| Formula | Space group | Case | Functional | Remark | Computed least direct gap [eV] | lab value |
|---|---|---|---|---|---|---|
| BaAl4Se7 | Pc | on the r2SCAN+rVV10 structure | DD-RSH-CAM with spin-orbit coupling | - | 3.87 | - |
| CdGeP2 chalcopyrite | - | - | r2SCAN0 | - | 2.64 | band gap = 1.8 eV (chalcopyrite, 298 K) |
| MgGa2S4 | C2/c | - | HSEsol | - | 3.23 | - |
| LiBH4 | Pnma | - | HSE | - | 8.32 | - |
| BaV2O6·H2O | P2_12_12_1 | geometry optimized with r2SCAN | DD-RSH-CAM with spin-orbit coupling | - | 6.85 | - |
| SrSeO4 | P2_1/c | geometry optimized with r2SCAN | G₀W₀@PBE | - | 7.01 | - |
| SnP2S6 | R3 | using the r2SCAN-rVV10 relaxed structure | HISS | - | 2.79 | - |
| half-Heusler ErPdSb | - | - | BLYP | 4f levels left out | 0.28 | - |
| Cs2Hg3S4 | Ibam | using the r2SCAN-rVV10 relaxed structure | QSGW with the vertex | - | 3.56 | band gap = 2.81 eV (direct) |
| α-SnO | - | - | PBE0 | - | 3.34 | smallest direct gap = 2.5 eV |
| KEuPSe4 | P2_1/m | using the r2SCAN-rVV10 relaxed structure | CAM-B3LYP | - | 4.68 | band gap = 1.88 eV |
| CaPtO3 | Cmcm | - | r2SCAN0 | - | 4.34 | - |
| alpha-MnMoO4 | C2/m | - | GGA-PBE | - | 1.61 | - |
| rock-salt SrTe | - | - | HSEsol | - | 3.16 | smallest direct gap = 3.6 eV (optical spectroscopy) |
| LiZnN | F-43m | geometry optimized with r2SCAN | r2SCANh | - | 1.75 | band gap = 1.91 eV (at an unstated temperature) |
| BeTe | F-43m | geometry optimized with r2SCAN | an optimally tuned hybrid with spin-orbit coupling | - | 4.60 | smallest direct gap = 4.1 eV (298 K) |